Computed values

1. orthorhombic ScSbO4 in Cmmm, #65, -1.6% strain applied along the [010] axis: PBEsol calculated bandgap 1.51 eV
2. tetragonal CsNaHgSe2 in I-4m2, #119: r2SCAN average electron effective mass 0.18 m₀
3. trigonal Mg2Hf4CN in P-3m1, #164: SCAN formation energy per atom -0.76 eV per atom
4. orthorhombic barium indate, +2.4% axial strain along [100] at fixed cross-section: PBEsol (remark: doubtful) ⟨ε_∞⟩ 4.714, directionally averaged long-wavelength refractive index 2.171
5. trigonal SrCaPt2Ga2 in P-3m1, #164: r2SCAN+SOC mean density of states in a window of roughly ±0.2 eV centred on E_F 0.546 states/eV per atom
6. YZnIn2 in P4/mmm: PET-OMat-S (machine-learned potential) C44 32.85 GPa, ν_VRH 0.273, polycrystalline longitudinal sound velocity 3.629 km s⁻¹, transverse elastic wave velocity in the polycrystal 2.029 km s⁻¹, Debye temperature from elastic wave velocities 236.9 K
7. BaMgBO3F in P-6: SevenNet-l3i5 (machine-learned potential) mean atomic volume 14.0 Å^3/atom
8. monoclinic AlGa3P2Sb2 in C2, #5, biaxially strained by -3% in the (100) plane: CAM-B3LYP calculated direct gap E_g,dir 4.455 eV
9. tetragonal W2Nb2Ge3Si5 in P4mm, #99: r2SCAN room-temperature resistivity 17.7 μΩ cm
10. monoclinic HfTi5Mo2Ga4 in C2/m, #12: optB88-vdW (remark: doubtful: it includes the strain energy of another functional's geometry) formation energy per atom -0.40 eV per atom
11. 2H-gold: CHGNet 0.3.0 (machine-learned potential) mean atomic volume 18.1 Å^3/atom; vs observed: volume = 17.77 Å³/atom (diffraction)
12. tetragonal NbRh2Al3 in P4/mmm, #123, biaxially strained by -1% in the (001) plane: r2SCAN strain along the (001) plane normal 1.050 %
13. BaAgAl in P4/nmm: r2SCAN ρ_0λ along c 69.23 10⁻¹⁶ Ω m²
14. rhombohedral InGa5Sb6 in R3, #146: LDA mean atomic volume 28.7 Å^3/atom
15. hexagonal Zr3PtRh2Zn3 in P-62m, #189, using the Zr3PtNi2Zn3 cell parameters: PBEsol mean density of states in a window of roughly ±0.2 eV centred on E_F 0.653 states/eV per atom
16. tetragonal InSn in P4/mmm, #123: AM05 (remark: without LO-TO splitting) highest Γ-point phonon frequency 94 cm-1
17. hexagonal Al5C3N in P6_3mc, #186: HSE06 calculated bandgap 1.74 eV; vs observed: Al5C3N (alloy, P63/mmc): band gap = 2.2 eV
18. CaZnSi in P4/nmm: PET-OMAD-S (machine-learned potential) mean atomic volume 19.8 Å^3/atom
19. rhombohedral BaAgZnIn in R3m, #160: optB88-vdW formation energy per atom -0.28 eV per atom
20. gamma'-MoC in P63/mmc, at 12 GPa: PBEsol (remark: without LO-TO splitting) highest Γ-point phonon frequency 747 cm-1
21. La5Al in Cmmm: PET-OMat-S (machine-learned potential) Hill-averaged shear modulus G_H 13.79 GPa, isotropic Young's modulus in the Voigt–Reuss–Hill (VRH) scheme 35.78 GPa, ν_VRH 0.297, polycrystalline longitudinal sound velocity 2.808 km s⁻¹, transverse elastic wave velocity in the polycrystal 1.508 km s⁻¹, Debye temperature from elastic wave velocities 156.4 K
22. tetragonal LuZnNO in P4/mmm, #123: HSE06 formation energy per atom -1.67 eV per atom
23. zinc blende aluminum antimonide, biaxially strained by +1.6% in the (110) plane: PBEsol (remark: without LO-TO splitting) highest Γ-point phonon frequency 306 cm-1; vs observed: unstrained AlSb (F-43m): highest zone-centre phonon = 319 cm⁻¹ (infrared reststrahlen reflectivity)
24. trigonal Sc3MnPb2 in P-3m1, #164: HSE06 formation energy per atom -0.35 eV per atom